Compound & Space group & System & Method & Remark & Result & experiment \\
\hline
SrCaF$_4$ & I4$_1$/amd & - & optB86b-vdW & doubtful: it includes the strain energy of another functional's geometry & E$_{form}$ -4.11 eV per atom & - \\
KAgSe & P6$_3$/mmc & - & PET-MAD-S 1.6 (machine-learned potential) & - & V/N 27.5 Å^3/atom & KAgSe (P4/nmm): volume = 25.84 Å³/atom (diffraction) \\
La$_2$Rh$_3$Ge & R$\bar{3}$m & on the lattice of Y2Rh3Ge & r²SCAN+SOC & - & calculated E$_{gap}$ 0.00 eV & - \\
VFe2Si & Fm-3m & at 7.5 GPa & DFT-LDA & without LO-TO splitting & maximum zone-center phonon frequency (no LO-TO splitting) 387 1/cm & - \\
Cd$_4$Se$_2$STe & Pm & - & PET-OMat-S+D3(BJ) (machine-learned potential) & - & polycrystalline transverse sound velocity 1.535 km s⁻¹; Debye temperature from elastic constants 167.5 K & - \\
Na$_2$GeN$_2$ & I4/mmm & - & SOGGA & - & calculated E$_{gap}$ 0.38 eV & - \\
KSc$_2$NbO$_6$ & C2/m & - & hybrid DFT (HSE06) & - & density 4.197 g/cm³; ⟨d$_{NN}$⟩ 2.028 Å; lattice parameter a 12.16 Å; unit cell dimension b 5.357 Å; cell length c 8.099 Å; lattice angle β of the conventional cell 107.6 degrees & - \\
SrPd2GeP & I4mm & - & BEEF-vdW & - & density of electronic states g(E) within roughly 0.2 eV on either side of the Fermi level 0.446 states/eV per atom & - \\
CaCu4Cd & F-43m & on the lattice of CaCu4In & DFT-LDA & - & density of electronic states g(E) within roughly 0.2 eV on either side of the Fermi level 0.578 states/eV per atom & - \\
Ba$_2$Zn$_3$Al & Cm & - & TM & doubtful: it includes the strain energy of another functional's geometry & E$_{form}$ -0.11 eV per atom & - \\
V$_3$W$_5$ & Im$\bar{3}$m & +1.5% biaxial strain in the (110) plane & r²SCAN+rVV10 & - & density of electronic states g(E) within roughly 0.2 eV on either side of the Fermi level 0.566 states/eV per atom; strain energy E$_s$ 8.816 meV/atom; average in-plane stress (tensile positive) 5.939 GPa & - \\
Ca2AlF8 & C2/m & +4.5% shear strain between [100] and [010] & hybrid DFT (HSE06) & without LO-TO splitting & maximum zone-center phonon frequency (no LO-TO splitting) 589 1/cm & - \\
Sr2AuP & R3m & - & TASK & - & calculated minimum direct band gap 1.286 eV & - \\
Pb3GeTe8 & P422 & - & hybrid DFT (HSE06) & doubtful: the cell and its end members may not have kept one structure & ΔE$_{mix}$ vs. I4/mcm PbTe$_2$ and I4/mcm GeTe$_2$ 8.048 meV/atom & - \\
VTiCN & R3m & - & DFT (PBEsol) & without LO-TO splitting & maximum zone-center phonon frequency (no LO-TO splitting) 716 1/cm & - \\
HfTiB$_4$ & P6/mmm & - & DFT (PBEsol) & - & V/N 9.1 Å^3/atom & - \\
Cs$_2$GeCl$_5$I & I4mm & -0.75% biaxial strain in the (110) plane & DFT (r2SCAN) & - & lattice parameter a 7.702 Å; cell length c 10.03 Å; density 3.588 g/cm³; ⟨d$_{NN}$⟩ 2.673 Å; distance from chlorine to the closest atom in its first coordination shell 2.292 Å; d$_{max}$ from Cl to its first coordination shell 2.335 Å & - \\
CaZrPt$_2$Al & I$\bar{4}$m2 & - & DFT (PBEsol) & - & bulk modulus B 114 GPa & - \\
HfRu$_2$Si$_2$ & I4/mmm & - & TM & - & E$_{form}$ -0.80 eV per atom & - \\
Y$_2$Ag$_4$GaSi$_3$ & Amm2 & - & DFT (PBEsol) & - & density of electronic states g(E) within roughly 0.4 eV on either side of the Fermi level 0.269 states/eV per atom; highest Gamma-point phonon wavenumber of the calculated cell 472.9 1/cm; ΔE$_{mix}$ vs. I4/mmm YAg$_2$Si$_2$ and I4/mmm YAg$_2$Ga$_2$ -9.533 meV/atom & - \\
K2LiOCl & P4/mmm & - & DFT (PBEsol) & doubtful & reciprocal of the direction-averaged inverse hole effective mass 1.942 mₑ & - \\
RaCd$_2$As$_2$ & P$\bar{3}$m1 & - & HISS & without LO-TO splitting & maximum zone-center phonon frequency (no LO-TO splitting) 169 1/cm & - \\
Nb$_3$Te$_2$ & I4/mmm & - & MN15-L & - & density of electronic states g(E) within roughly 0.2 eV on either side of the Fermi level 0.465 states/eV per atom & - \\
Mg$_3$Mn$_3$Se$_4$Te$_2$ & P3m1 & +1% biaxial strain in the (0001) plane & DFT (r2SCAN) & not the ground state & largest on-site spin moment 4.546 Bohr magnetons; strain energy E$_s$ 1.372 meV/atom; average in-plane stress (tensile positive) 0.777 GPa & - \\